amorphous Sc0.8Hf0.2O1.6 on 4H-SiC by dielectric-dependent PBE0 (remark: a learned potential made the glass) → calculated E$_{g}$,ins 5.97 eV
F-43m BN(100) on Pnna GeAsSe(001) by r2SCAN+rVV10 with HSE06 band edges → valence-band edge of BN above that of GeAsSe 0.660 eV, conduction-band edge of BN above that of GeAsSe 4.18 eV
In0.125Al0.125Ga0.75As/Al0.0625Ga0.9375As0.1875P0.8125 on GaAs(001) by HSE06 + spin-orbit coupling → conduction-band edge of Al$_{0.0625}$Ga$_{0.9375}$As$_{0.1875}$P$_{0.8125}$ above that of In$_{0.125}$Al$_{0.125}$Ga$_{0.75}$As 0.127 eV, valence-band edge of In$_{0.125}$Al$_{0.125}$Ga$_{0.75}$As above that of Al$_{0.0625}$Ga$_{0.9375}$As$_{0.1875}$P$_{0.8125}$ 0.249 eV, calculated band gap E$_{g}$ of In$_{0.125}$Al$_{0.125}$Ga$_{0.75}$As 1.28 eV, calculated band gap E$_{g}$ of Al$_{0.0625}$Ga$_{0.9375}$As$_{0.1875}$P$_{0.8125}$ 1.66 eV
AlN (11$\bar{2}$0) on top of GaP (110) by r2SCAN+rVV10 → work of separation (WoS) 1.18 J/m², shortest distance across the interface 1.82 Å, interface dipole potential step ΔV -1.00 eV
wurtzite-derived beryllium silicon nitride by r2SCAN+rVV10 → mass per unit volume 3.25 g/cc, energy above the convex hull of competing phases -152 meV atom⁻¹, cohesion energy 6.02 eV per atom; vs measured: density 3.24 g/cm³ (298 K, X-ray)
YOF (0001) on top of CaWO$_{4}$ (112) by r2SCAN+rVV10 → work of separation (WoS) 0.885 J/m², shortest distance across the interface 2.11 Å, interface dipole potential step ΔV -0.568 eV
Fm-3m MgO(100) on I-42m Cu2CdGeTe4(001) by r2SCAN+rVV10 with HSE06 band edges → valence-band edge of MgO above that of Cu$_{2}$CdGeTe$_{4}$ -2.17 eV, conduction-band edge of MgO above that of Cu$_{2}$CdGeTe$_{4}$ 4.00 eV
c-BN (100) on top of PrOI (001) by r2SCAN+rVV10 → work of separation (WoS) 0.270 J/m², shortest distance across the interface 3.20 Å, interface dipole potential step ΔV 0.170 eV
Fe (111) on top of CdCl$_{2}$ (0001) by r2SCAN+rVV10 → shortest distance across the interface 2.43 Å, interface dipole potential step ΔV -0.108 eV
HfS$_{2}$/MoSeS bilayer by HSE06 with r2SCAN's spin-orbit shift → calculated band gap E$_{g}$ of MoSeS 1.94 eV, calculated band gap E$_{g}$ of HfS$_{2}$ 2.01 eV
film of MgF$_{2}$ (100) on LaOS (201) by r2SCAN+rVV10 with HSE06 band edges → valence-band edge of MgF$_{2}$ above that of LaOS -6.05 eV, conduction-band edge of MgF$_{2}$ above that of LaOS 1.07 eV
Hf$_{2}$OsZn (space group P4/mmm) by r2SCAN → magnetic moment per atom 0.0 μB per atom
P3112 V6C5(0001) on P-3m1 HfTe2(0001) by r2SCAN+rVV10 → work of separation (WoS) 0.700 J/m², shortest distance across the interface 2.08 Å, Φ(V$_{6}$C$_{5}$) − Φ(HfTe$_{2}$) 0.529 eV
InGaAs (93.75% In)/In$_{0.3125}$Al$_{0.6875}$As$_{0.375}$Sb$_{0.625}$ heterostructure grown on InP(001) by HSE06 + spin-orbit coupling → conduction-band edge of In$_{0.3125}$Al$_{0.6875}$As$_{0.375}$Sb$_{0.625}$ above that of In$_{0.9375}$Ga$_{0.0625}$As 1.16 eV, calculated band gap E$_{g}$ of In$_{0.9375}$Ga$_{0.0625}$As 0.346 eV, calculated band gap E$_{g}$ of In$_{0.3125}$Al$_{0.6875}$As$_{0.375}$Sb$_{0.625}$ 1.17 eV
In$_{4}$GaN$_{5}$ (space group P2$_{1}$) by r2SCAN → elastic shear modulus 64 GPa, Young's modulus of elasticity 169 GPa
MoO3 on PdSe2 by r2SCAN+rVV10 with HSE06 band edges (remark: unreliable, as it has next to no gap; this method failed a lab check: barrier for holes) → valence-band edge of PdSe$_{2}$ above that of MoO$_{3}$ 2.26 eV
film of SrF$_{2}$ (111) on rhombohedral Al$_{2}$O$_{3}$ (0001) by r2SCAN+rVV10 with HSE06 band edges → valence-band edge of SrF$_{2}$ above that of Al$_{2}$O$_{3}$ -2.11 eV, conduction-band edge of SrF$_{2}$ above that of Al$_{2}$O$_{3}$ -1.24 eV
Ag (110) on top of BaSnO$_{3}$ (110), fit 2 by r2SCAN+rVV10 (remark: this method failed a lab check: work of separation) → work of separation (WoS) 1.21 J/m²
Ni$_{3}$Sn$_{4}$ (100)/hexagonal GaN (10$\bar{1}$0) interface by r2SCAN+rVV10 with HSE06 band edges (remark: this method failed a lab check: a barrier's change between two metals on one substrate) → electron Schottky barrier 1.46 eV, hole Schottky barrier 1.73 eV
ZrTe$_{3}$ (001) on top of InGaAs$_{2}$ (100) [zincblende (110)] by r2SCAN+rVV10 → shortest distance across the interface 3.26 Å, interface dipole potential step ΔV -0.113 eV
TiGe$_{2}$ (010) on top of Ba$_{3}$As$_{2}$O$_{8}$ (0001) by r2SCAN+rVV10 (remark: this method failed a lab check: work of separation) → work of separation (WoS) 0.308 J/m²
film of MgF$_{2}$ (100) on ZrSiO$_{4}$ (110), fit 2 by r2SCAN+rVV10 with HSE06 band edges → valence-band edge of MgF$_{2}$ above that of ZrSiO$_{4}$ -2.64 eV, conduction-band edge of MgF$_{2}$ above that of ZrSiO$_{4}$ 0.498 eV
MoAl$_{3}$ (space group Immm) by r2SCAN → mass per unit volume 4.91 g/cc, energy above the convex hull of competing phases 44 meV atom⁻¹, cohesion energy 4.41 eV per atom, electronic DOS g(E$_{F}$) 0.33 per eV per atom
ZnO (zinc oxide) by r2SCAN → volume per atom 12 Å3/atom; vs measured: volume 11.90 Å³/atom (298 K, diffraction)